Calculated properties

HSE predicts that SrPbHf2O6 (#44) has a theoretical largest Eg near the Fermi energy of 4.692 eV and a theoretical occupied-unoccupied gap of 4.692 eV.
HSE gives CdInPS (#160) a theoretical largest Eg near the Fermi energy of 1.555 eV and a theoretical occupied-unoccupied gap of 1.555 eV.
PBEsol0 gives As substituting for Bi (site 1 of 2) in monoclinic BaBiO3 (C2/m) (12.5% As) a theoretical largest Eg near the Fermi energy of 1.696 eV and a theoretical occupied-unoccupied gap of 1.696 eV.
Hartree-Fock gives a neutral Te monovacancy (site 3 of 3) in Cd2Zn4S3Te3 (#156) (48-atom cell) a theoretical largest Eg near the Fermi energy of 6.287 eV and a theoretical occupied-unoccupied gap of 6.287 eV.
HSE gives an Al-on-Hg substitution (site 2 of 2) in CdHg3Zn4Te8 (#25) (1 in 6) a theoretical largest Eg near the Fermi energy of 1.043 eV and a theoretical occupied-unoccupied gap of 0.000 eV.
HSE predicts that neutral interstitial Ga in In3GaP2As2 (#42) (32-atom cell) has a theoretical largest Eg near the Fermi energy of 0.204 eV and a theoretical occupied-unoccupied gap of 0.000 eV.
HISS gives Bi substituting for Pb in K2PbO3 (Cmc21) (1 in 6) a theoretical largest Eg near the Fermi energy of 1.650 eV, a theoretical occupied-unoccupied gap of 1.265 eV, a total spin magnetic moment of the cell of 1 μ_B and a largest local magnetic moment (spin contribution) of 0.220 μ_B.
HLE17 predicts that a Sn-on-Al substitution in AlNbO4 (#13) (1 in 8) has a theoretical largest Eg near the Fermi energy of 3.134 eV and a theoretical occupied-unoccupied gap of 0.000 eV.
HISS gives a Ni-on-S substitution in SO3 (#14) (1 in 8) a theoretical largest Eg near the Fermi energy of 3.694 eV, a theoretical occupied-unoccupied gap of 2.890 eV, a total spin magnetic moment of the cell of 2 μ_B and a largest local magnetic moment (spin contribution) of 0.961 μ_B.
r²SCAN predicts that a neutral N vacancy (site 8 of 8) in In2GaAl5N8 (Cm) (32-atom cell) (remark: doubtful: the moment doesn't fit the electron count, so bands are partly filled on this k-mesh) has a theoretical largest Eg near the Fermi energy of 1.760 eV and a theoretical occupied-unoccupied gap of 0.000 eV.
PBE0 gives InGaZnO4 (R3m) a theoretical largest Eg near the Fermi energy of 3.755 eV and a theoretical occupied-unoccupied gap of 3.755 eV. As measured, InGaZnO4 (phase not stated) has a band gap of 3.4 eV.
TASK predicts that a Bi-on-Sr substitution in BaSrTiS4 (#11) (1 in 4) has a theoretical largest Eg near the Fermi energy of 1.775 eV and a theoretical occupied-unoccupied gap of 0.962 eV.
DFT-LDA predicts that a Bi-on-Mg substitution in Mg2SiO4 (#227) (25% Bi) has a theoretical largest Eg near the Fermi energy of 1.685 eV and a theoretical occupied-unoccupied gap of 0.000 eV. When undoped Mg2SiO4 (forsterite, Pnma) is measured, the band gap is 8.4 eV (single crystal).
HSE gives a C-on-O substitution (next to 2 Zr) in K2NiF4-type Ba2ZrO4 (1 in 20) a theoretical largest Eg near the Fermi energy of 2.111 eV, a theoretical occupied-unoccupied gap of 2.111 eV and a total spin magnetic moment of the cell of 2 μ_B.
B3LYP predicts that LN-type ZnSnO3 has a theoretical largest Eg near the Fermi energy of 3.397 eV and a theoretical occupied-unoccupied gap of 3.397 eV. Experimentally, it has a band gap of 3.4 eV.
GW (G0W0@PBEsol) gives Be substituting for Mg in MgPt3O6 (Cmmm) (1 in 4) a theoretical largest Eg near the Fermi energy of 1.111 eV and a theoretical occupied-unoccupied gap of 1.111 eV.
PBEsol+U gives Co substituting for Ca in scheelite-type CaMoO4 (I41/a) (25% Co) a theoretical largest Eg near the Fermi energy of 2.708 eV and a theoretical occupied-unoccupied gap of 2.708 eV. In experiments on undoped CaMoO4 (tetragonal scheelite, I41/a), the band gap is 4.5 eV (single crystal, optical absorption).
HSE predicts that a Gd-on-Sc substitution in monoclinic wolframite ScNbO4 (1 in 4) has a theoretical largest Eg near the Fermi energy of 5.141 eV, a theoretical occupied-unoccupied gap of 5.141 eV, a total spin magnetic moment of the cell of 7 μ_B and a largest local magnetic moment (spin contribution) of 6.837 μ_B. Measurements on ScNbO4 (P2/c) find an optical gap of 4.8 eV (from a fit with excitons, not a Tauc plot, at room temperature, by diffuse reflectance, on a powder).
HSE gives a substitutional B impurity in lonsdaleite Ge (1 in 48) a theoretical largest Eg near the Fermi energy of 0.373 eV and a theoretical occupied-unoccupied gap of 0.000 eV.
HSE03 gives Cd7Se6Te (#160) a theoretical largest Eg near the Fermi energy of 0.654 eV and a theoretical occupied-unoccupied gap of 0.654 eV.
HSE predicts that K2FeCuC6N6 (P-1) (remark: doubtful) has a theoretical largest Eg near the Fermi energy of 3.370 eV.
LC-ωPBE gives YScO3 (#148) a theoretical largest Eg near the Fermi energy of 11.77 eV and a theoretical occupied-unoccupied gap of 11.77 eV. As measured, YScO3 (phase not stated) has a band gap of 5.8 eV (film, co-sputtered on Ge).
B1WC gives a neutral Si-on-S antisite (5-fold site) in Ca2SiS4 (Ama2) (28-atom cell) a theoretical largest Eg near the Fermi energy of 1.494 eV, a theoretical occupied-unoccupied gap of 1.494 eV, a total spin magnetic moment of the cell of 2 μ_B and a largest local magnetic moment (spin contribution) of 0.442 μ_B.
HSE gives an In-on-Hg substitution in Mg2HgZnS4 (#156) (1 in 4) a theoretical largest Eg near the Fermi energy of 2.205 eV and a theoretical occupied-unoccupied gap of 0.000 eV.
HSE predicts that In2GaBP4 (#6) has a theoretical largest Eg near the Fermi energy of 0.901 eV and a theoretical occupied-unoccupied gap of 0.901 eV.
HSE predicts that a neutral Ga vacancy (site 3 of 4) in CuGa5Te8 (C2) (42-atom cell) has a theoretical largest Eg near the Fermi energy of 1.065 eV and a theoretical occupied-unoccupied gap of 0.000 eV.
DD-RSH-CAM gives Ru substituting for Cu in CuBC4N4 (P-43m) (1 in 4) a theoretical largest Eg near the Fermi energy of 4.951 eV, a theoretical occupied-unoccupied gap of 4.951 eV, a total spin magnetic moment of the cell of 3 μ_B and a largest local magnetic moment (spin contribution) of 2.090 μ_B.
r²SCAN predicts that a Pb-on-In substitution in HInO2 (#198) (1 in 8) has a theoretical largest Eg near the Fermi energy of 1.326 eV and a theoretical occupied-unoccupied gap of 0.000 eV. In experiments on HInO2 (Pmn21), the optical gap is 3.7 eV (at an unstated temperature, by diffuse reflectance, on a powder).
RS-DDH predicts that a neutral As monovacancy in Fr2GeAs2 (#15) (30-atom cell) (remark: doubtful) has a theoretical largest Eg near the Fermi energy of 0.876 eV and a theoretical occupied-unoccupied gap of 0.876 eV.
HISS gives a Sb-on-Se substitution (site 2 of 2) in Cd2Hg3S3Se2 (#44) (1 in 6) a theoretical largest Eg near the Fermi energy of 0.262 eV, a theoretical occupied-unoccupied gap of 0.000 eV, a total spin magnetic moment of the cell of 1 μ_B and a largest local magnetic moment (spin contribution) of 0.278 μ_B.
HSE gives a Bi-on-Sb substitution (13-fold site) in Ti2Fe3Sb2 (#160) (1 in 8) a theoretical largest Eg near the Fermi energy of 1.686 eV and a theoretical occupied-unoccupied gap of 1.686 eV.
r2SCAN+D3(BJ) predicts that a neutral Sn-on-Pt antisite in Sn3Pt2S10 (#164) (45-atom cell) has a theoretical largest Eg near the Fermi energy of 0.878 eV and a theoretical occupied-unoccupied gap of 0.878 eV.